Calculated properties

When CoFe<sub>2</sub> (space group P-3m1, No. 164) is calculated with PET-OMat-S (machine-learned potential), the cell volume per atom is 11 A^3/atom. We ran PET-OMat-S+D3(BJ) (machine-learned potential) on RhNaK<sub>2</sub>F<sub>6</sub> (space group Fm-3m, No. 225) and found that its cell volume per atom is 15 A^3/atom. As measured, RhNaK2F6 (Fm-3m) has a volume of 14.62 Å³/atom (diffraction). When RuAgCo (space group P2/m, No. 10) is calculated with GGA-PBEsol, the cell volume per atom is 14 A^3/atom. We ran PET-MAD-S 1.6 (machine-learned potential) on Sr2N2F (space group C2/c) and found that its cell volume per atom is 18 A^3/atom. When CrCu<sub>2</sub>S<sub>4</sub> (space group P-42m, No. 111) is calculated with optPBE-vdW, the cell volume per atom is 21 A^3/atom. We ran PET-OMat-S (machine-learned potential) on ZnY<sub>3</sub>Mg<sub>3</sub>Si<sub>2</sub> (space group P-62m, No. 189) and found that its cell volume per atom is 22 A^3/atom. When AlIn<sub>3</sub>Sb<sub>4</sub> (space group Fmm2, No. 42) is calculated with GGA-PBEsol, the cell volume per atom is 33 A^3/atom. We ran AM05 on cubic perovskite CdKF<sub>3</sub> and found that its cell volume per atom is 17 A^3/atom. Experiment gives CdKF3 (Pnma) a volume of 16.13 Å³/atom (diffraction). We ran GGA-PBEsol on AuSnBi2 (space group Pmmn) and found that its cell volume per atom is 28 A^3/atom. When Zr3SnN (space group Cmcm) is calculated with r²SCAN+rVV10, the cell volume per atom is 18 A^3/atom. We ran MACE-MPA-0 (machine-learned potential) on HfTi3Cr2Ir2 (space group I4mm) and found that its cell volume per atom is 15 A^3/atom. When Zn<sub>2</sub>HgMgTe<sub>3</sub>Se (space group Cm, No. 8) is calculated with PET-OMat-S+D3(BJ) (machine-learned potential), the cell volume per atom is 29 A^3/atom. When PdPb<sub>2</sub>BaO<sub>4</sub> (space group I4/mmm, No. 139) is calculated with r²SCAN, the cell volume per atom is 17 A^3/atom. We ran GGA-PBEsol on IrPdW<sub>6</sub> (space group Pm-3, No. 200) and found that its cell volume per atom is 15 A^3/atom. We ran r²SCAN on IrSrBaO<sub>4</sub> (space group Cmcm, No. 63) and found that its cell volume per atom is 15 A^3/atom. We ran r²SCAN-L on Si<sub>2</sub>CSn (space group Ama2, No. 40) and found that its cell volume per atom is 17 A^3/atom. When reidite (ZrSiO4) (space group I41/a) is calculated with r²SCAN, the cell volume per atom is 10 A^3/atom. In the lab, it shows a volume of 10.09 Å³/atom (diffraction). When YCaPS (space group R3m, No. 160) is calculated with HISS, the cell volume per atom is 23 A^3/atom. We ran r²SCAN on Cu<sub>2</sub>Ti (space group P6/mmm, No. 191) and found that its cell volume per atom is 13 A^3/atom. We ran r²SCAN on YBa<sub>2</sub>S<sub>3</sub> (space group P-3m1, No. 164) and found that its cell volume per atom is 28 A^3/atom. We ran r²SCAN+D3(BJ) on SiGe<sub>3</sub>S<sub>4</sub> (space group C2, No. 5) and found that its cell volume per atom is 25 A^3/atom. When Rh<sub>3</sub>BSn (space group I4/mcm, No. 140) is calculated with GGA-PBEsol, the cell volume per atom is 14 A^3/atom. We ran r²SCAN on SnTiSb (space group Fddd, No. 70) and found that its cell volume per atom is 22 A^3/atom. In the lab, it shows a volume of 21.56 Å³/atom (diffraction). When Lu3In5 (space group Cmmm) is calculated with PET-OMAD-S (machine-learned potential), the cell volume per atom is 24 A^3/atom. When CdPb<sub>2</sub>Te<sub>3</sub> (space group P-3m1, No. 164) is calculated with r²SCAN, the cell volume per atom is 33 A^3/atom. When Ga<sub>2</sub>In<sub>2</sub>N<sub>3</sub>As (space group Cm, No. 8) is calculated with PET-OMat-S (machine-learned potential), the cell volume per atom is 17 A^3/atom. When Ca<sub>2</sub>KCsSb<sub>2</sub> (space group P4mm, No. 99) is calculated with vdW-DF2, the cell volume per atom is 44 A^3/atom. When SrCu2Al3 (space group P6/mmm) is calculated with GGA-PBEsol, the cell volume per atom is 18 A^3/atom. We ran r²SCAN on Pd2Pt3Te (space group C2/m) and found that its cell volume per atom is 16 A^3/atom. When Pt<sub>4</sub>Cd<sub>4</sub>Si<sub>3</sub>Ge (space group Pm, No. 6) is calculated with r²SCAN, the cell volume per atom is 17 A^3/atom. We ran PET-OMat-S (machine-learned potential) on Ag2 Se4 Tl2 U1 (space group C2/m) and found that its cell volume per atom is 27 A^3/atom. Experimentally, it has a volume of 25.67 Å³/atom (100 K, diffraction). When Al<sub>5</sub>LiS<sub>4</sub>Se<sub>4</sub> (space group P-42m, No. 111) is calculated with r²SCAN, the cell volume per atom is 23 A^3/atom.